With PET-MAD-S 1.6 (machine-learned potential), we obtain for the MgPd3P (010) surface (No. 11) (3.9 Å thick) a γ_surf of 1.05 J/m2. With HSE06, we obtain for the TiIrGe (010) surface (No. 62) (3.9 Å thick) a computed bandgap energy of 0.00 eV. Experiment gives bulk TiIrGe (Pnma) a band gap of 0 eV (a metal, no gap).